Simulation summary

compound & symmetry & case & theory & remark & result & lab value \\
\hline
orthorhombic ordered Ga0.75Al0.25As & Pmm2, orthorhombic & keeping the Ga3AlP4 lattice & PBEsol & - & reciprocal of the direction-averaged inverse hole effective mass 0.177 m_0 & - \\
bromellite (beryllium oxide) & - & uniaxial [11-20] strain of +2% & r²SCAN & - & calculated band gap 8.23 eV & unstrained BeO (P63mc): band gap 10.6 eV \\
tetragonal PdLi2H4 & I4/mmm, tetragonal & - & PBEsol & - & CBM effective mass 0.33 m_0 & - \\
CaPbNb2O6 & P4mm & - & PBEsol & - & mean atomic volume 13.0 A^3/atom & - \\
rhombohedral In2Cu3Ni3 & R-3m, rhombohedral & - & PET-OMat-S (machine-learned potential) & - & elastic stiffness coefficient c11 202.7 GPa; elastic stiffness coefficient c12 109.5 GPa; elastic stiffness coefficient c13 93.00 GPa; elastic stiffness coefficient c33 207.4 GPa; elastic stiffness coefficient c44 22.81 GPa & - \\
trigonal MgPbS2 & P3m1, trigonal & - & PBEsol & - & reciprocal of the direction-averaged inverse hole effective mass 0.628 m_0 & - \\
tetragonal AgCr3N & P-4m2, tetragonal & - & HSE03 & - & calculated band gap 0.00 eV & - \\
Ba3HfTi2O9 & P4/mmm & +2.25% shear strain between [100] and [001] & PBE+U & - & calculated smallest valence-to-conduction band gap at the same k-point 2.159 eV & - \\
cubic SnPbBa2O6 & Fm-3m, cubic & - & PBEsol & without LO-TO splitting & highest phonon wavenumber at q = 0 (without LO–TO splitting) 708 cm^-1 & - \\
tetragonal NiTiSi2 & P4/mmm, tetragonal & -0.75% biaxial strain parallel to (010) & PBEsol & - & minimum optical phonon frequency ω_min at the Γ point (imaginary modes negative) 77.15 cm^-1 & - \\
rhombohedral GaInO3 & R3c, rhombohedral & +0.8% biaxial strain parallel to (0001) & r²SCAN & - & mean atomic volume 11.1 A^3/atom & unstrained GaInO3 (P63/mmc): volume 11.42 Å³/atom (diffraction) \\
Pb3SnO4 & Imma & - & rev-vdW-DF2 & - & mean atomic volume 19.9 A^3/atom & - \\
WS2 & P63/mmc & -2% biaxial strain in the (0001) plane & PBE+D3(BJ) & - & E(ε) − E(0) 14.05 meV atom⁻¹; average in-plane stress (σ_xx + σ_yy)/2 (tensile > 0) -6.551 GPa & - \\
LiMn2Se4 & Fd-3m & - & rSCAN & - & mean density of states in a window of roughly ±0.4 eV centred on E_F 0.353 states/eV per atom; DOS spin polarization near E_F 98.86 %; largest local magnetic moment (spin contribution) 3.643 μ_B & - \\
tetragonal ordered Mg0.5Zn0.5O & P4/mmm, tetragonal & -3% biaxial strain parallel to (001) & vdW-DF-cx & - & mean atomic volume 9.4 A^3/atom & - \\
Sr2Ca2As2O & Cmm2 & +2% biaxial strain in the (100) plane & PBEsol & - & mean atomic volume 25.3 A^3/atom & - \\
tetragonal tin dioxide (SnO2) & P42/nmc, tetragonal & - & PBEsol+SOC & - & minimum optical phonon frequency ω_min at the Γ point (imaginary modes negative) -36.12 cm^-1 & - \\
WPt & Pmma & -2% biaxial strain in the (100) plane & r²SCAN & - & lattice parameter a 4.543 angstrom; lattice parameter b 2.687 angstrom; c-axis length 4.875 angstrom; theoretical density 21.15 g cm⁻³; mean nearest-neighbour distance 2.687 angstrom; minimum distance from Pt to its nearest neighbors 2.687 angstrom & - \\
orthorhombic Ga2Rh5As & Pbam, orthorhombic & - & PBEsol & - & mean atomic volume 13.7 A^3/atom & - \\
orthorhombic Cu3Co & Cmmm, orthorhombic & uniaxial [100] strain of +1% & PBEsol & - & d_max from Cu to its first coordination shell 2.552 angstrom; average transverse strain -0.315 % & - \\
trigonal ordered HgS0.5Se0.5 & P3m1, trigonal & - & PBE & - & bulk elastic modulus 46 GPa & - \\
trigonal lanthanum yttrium oxide (LaYO3) & P3m1, trigonal & uniaxial [0001] strain of +1.5% & PBE & - & CBM effective mass 1.02 m_0 & - \\
PtPdSi2 & Pmc21 & +3% biaxial strain in the (001) plane, other dimensions held & PBEsol & - & calculated band gap 0.00 eV & - \\
D022 VAl3 & I4/mmm & +2.4% biaxial strain in the (001) plane & PBEsol & - & mean atomic volume 15.0 A^3/atom & - \\